1. Hg4Se3S in Amm2: DFT-PBEsol energy of formation -0.17 eV per atom
2. Sr2CAs2ClBr in Cm, -0.5% uniaxial strain along [010]: DFT-HSE06 lowest optical phonon at the zone centre (negative if imaginary) 35.05 cm⁻¹
3. Zr2AgAl in P4/mmm: WC density of states within about 0.2 eV of the Fermi level 0.816 states/eV per atom, mean Fermi velocity 3.764 10⁵ m/s
4. m-hafnium(IV) oxide, +3% uniaxial strain along [001], other dimensions held: evGW0@PBEsol calculated band gap 6.05 eV [measured: unstrained HfO2 (P21/c): band gap 5.9 eV]
5. Cu6BSn2 in Fm-3m: DFT-r2SCAN volume 13.6 Å³ per atom
6. Sc9HfZr2 in Immm: r2SCAN+SOC energy of formation 0.06 eV per atom
7. KRbLaYS4 in P2/m: DFT-r2SCAN (remark: doubtful) mean electron mass 0.63 electron masses
8. SrCaAlNbO6 in F-43m: DFT-r2SCAN (remark: doubtful: the cell and its end members may not have kept one structure) energy of mixing from Sr2AlNbO6 and Ca2AlNbO6 in the Fm-3m structure 3.262 meV/atom
9. TaCuAg in P4/nmm: DFT-PBEsol lowest optical phonon at the zone centre (negative if imaginary) 59.14 cm⁻¹, resistivity from phonons at 300 K (in the basal plane) 13.70 μΩ cm, resistivity from phonons at 300 K (along c) 26.74 μΩ cm, electron-phonon coupling constant λ 0.414, electrons' mean free path at 300 K 8.052 nm
10. Au2In3 in P-3m1, on the lattice of Ir2In3: DFT-r2SCAN mean distance to the nearest neighbour 2.667 Å, mean distance from the Au site to its 11 nearest neighbours 2.917 Å
11. NaGeCl3 in R3c, +1.5% biaxial strain in the (0001) plane: DFT-PBEsol lowest optical phonon at the zone centre (negative if imaginary) 46.13 cm⁻¹, mean electronic relative permittivity 3.317, long-wavelength refractive index (mean over directions) 1.821, birefringence (extraordinary less ordinary index) -0.018
12. tribarium diphosphide (Ba3P2) in P-3m1: AFQMC cohesive energy 3.649 eV/atom
13. AlB4N3P2 in Imm2: DFT-PBEsol lowest optical phonon at the zone centre (negative if imaginary) 182.2 cm⁻¹
14. Ti4NbCu3 in P4/mmm: DFT-r2SCAN (remark: doubtful) energy of formation -0.05 eV per atom
15. SbGa3N3As in P3m1: DFT-r2SCAN energy of formation 0.02 eV per atom
16. Ba2SrCaO8 in Immm: DFT-PBEsol (remark: doubtful: the cell and its end members may not have kept one structure) energy of mixing from BaSrO4 and BaCaO4 in the Cmmm structure -5.006 meV/atom
17. YZrTe in P4/nmm: DFT (LDA) (remark: doubtful: it includes the strain energy of another functional's geometry) energy of formation -0.93 eV per atom
18. rock-salt PbSe in Fm-3m, -1.2% uniaxial strain along [111]: DFT-HSE06 calculated band gap 0.66 eV [measured: unstrained PbSe (Fm-3m): band gap 0.26 eV (295 K, optical absorption edge)]
19. SnS in P3m1, +1.5% biaxial strain in the (0001) plane, other dimensions held: B3LYP calculated band gap 1.41 eV [measured: unstrained SnS (Pnma): band gap 1.09 eV]
20. VAlO2 in R-3m: DFT-HSE06 (remark: doubtful: the cells may be in different spin or electronic states, so their differences needn't come from the stated change) lowest optical phonon at the zone centre (negative if imaginary) 181.3 cm⁻¹
21. Zr3V3SiAs2 in P-62m: DFT-PBEsol lowest optical phonon at the zone centre (negative if imaginary) 141.3 cm⁻¹
22. Cu3AsS4 in P-43m, +3% biaxial strain in the (111) plane, other dimensions held: DFT-HSE06 energy relative to the unstrained cell 16.89 meV/atom, mean in-plane stress, positive in tension 4.511 GPa
23. Pt2CuAl in I4/mmm: DFT-PBEsol volume 13.6 Å³ per atom
24. Ta2V3Ge in R-3m: r2SCAN+SOC volume 14.9 Å³ per atom